Calculated properties

Compound & Space group & System & Method & Remark & Maximum zone-center phonon frequency (no LO-TO splitting) [cm^-1] & lab value \\
\hline
zinc blende ZnO & - & - & HSE06 & without LO-TO splitting & 389 & ZnO (P63mc): highest zone-centre phonon = 551.7 cm⁻¹ (single crystal, 10 K, inelastic neutron scattering) \\
TaTl$_{3}$Te$_{4}$ & I$\bar{4}$3m & - & SOGGA11 & without LO-TO splitting & 215 & - \\
Al$_{2}$In$_{4}$P$_{3}$As$_{3}$ & P3m1 & under 4 GPa & PBEsol & without LO-TO splitting & 461 & - \\
NbZrCB & P4/mmm & - & MACE-MPA-0 (machine-learned potential) & without LO-TO splitting & 599 & - \\
HfGeAs & P4/nmm & - & MACE-MPA-0 (machine-learned potential) & without LO-TO splitting & 184 & - \\
Cs2SeI4 & I4/mmm & - & CHGNet 0.3.0+D3(BJ) (machine-learned potential) & without LO-TO splitting & 125 & - \\
HgNa$_{2}$SiS$_{4}$ & I$\bar{4}$2m & - & r2SCAN & without LO-TO splitting & 527 & - \\
NiIrW$_{2}$ & Pmm2 & [100] axis strained uniaxially by -3% & r2SCAN & without LO-TO splitting & 229 & - \\
Bi$_{2}$AgAsS$_{2}$ & I$\bar{4}$m2 & under 1 GPa & PBEsol & without LO-TO splitting & 253 & - \\
NaRbSe & P4/nmm & - & GAM & without LO-TO splitting & 178 & - \\
ZnNb$_{5}$ & Cmmm & - & r2SCAN & without LO-TO splitting & 233 & - \\
Zn$_{5}$CdMgS$_{7}$ & R3m & - & r2SCAN & without LO-TO splitting & 408 & - \\
Al$_{2}$SrS$_{4}$ & I422 & - & PBEsol & without LO-TO splitting & 506 & - \\
Ti$_{5}$Te & Cmmm & - & HSE06 & without LO-TO splitting & 295 & - \\
PbCdSn2Sb4 & I-4 & -0.8% biaxial strain in the (001) plane & PET-OMat-S (machine-learned potential) & without LO-TO splitting & 155 & - \\
CsRbLa2O4 & P-6m2 & +3% biaxial strain in the (0001) plane & r2SCAN+D3(BJ) & without LO-TO splitting & 413 & - \\
TiLi$_{2}$K$_{2}$Se$_{4}$ & C222 & - & SevenNet-0 (machine-learned potential) & without LO-TO splitting & 393 & - \\
V2Co3Ni & Cmmm & at 10 GPa & r2SCAN & without LO-TO splitting & 333 & - \\
Al$_{3}$InSb$_{4}$ & P$\bar{4}$m2 & - & PBEsol & without LO-TO splitting & 326 & - \\
W2C & I4/mcm & - & PET-OMat-S (machine-learned potential) & without LO-TO splitting & 610 & - \\
VLa$_{2}$ZnO$_{6}$ & R$\bar{3}$ & - & PET-OMat-S (machine-learned potential) & without LO-TO splitting & 663 & - \\
Sn$_{3}$Mo$_{2}$Ge & Fmm2 & using the Mo$_{2}$Sn$_{3}$Pb cell parameters & r2SCAN & without LO-TO splitting & 208 & - \\
CrTi$_{2}$H$_{2}$ & I4/mmm & - & PBEsol & without LO-TO splitting & 1309 & - \\
Ag$_{2}$BaSiS$_{3}$Se & P1 & - & PET-OMAD-S (machine-learned potential) & without LO-TO splitting & 501 & - \\
HgHf2Ti & P4/mmm & - & PBEsol & without LO-TO splitting & 245 & - \\
CuLu$_{3}$O$_{6}$ & P$\bar{1}$ & [100] axis strained uniaxially by +2% & HSE06 & without LO-TO splitting & 654 & - \\
GaFrTe$_{2}$ & P6$_{3}$/mmc & - & PET-MAD-S 1.6 (machine-learned potential) & without LO-TO splitting & 169 & - \\
ZnCd$_{3}$S$_{3}$Te & P3m1 & +3% biaxial (0001) strain at constant perpendicular cell length & Stillinger-Weber (force field) & without LO-TO splitting & 416 & - \\
B2 FeCo & Pm$\bar{3}$m & (110) biaxial strain, ε = +1.2% & MACE-MPA-0 (machine-learned potential) & without LO-TO splitting & 226 & - \\
rock-salt GaAs & Fm-3m & - & HSE06 & without LO-TO splitting & 108 & GaAs (F-43m): highest zone-centre phonon = 267.5 cm⁻¹ (zone-centre TO phonon) \\
WNbSiC$_{3}$ & P3m1 & (10$\bar{1}$0) biaxial strain, ε = -0.8% & r2SCAN & without LO-TO splitting & 768 & - \\
Sc$_{2}$TeSe$_{3}$ & P$\bar{4}$m2 & - & PBEsol & without LO-TO splitting & 219 & - \\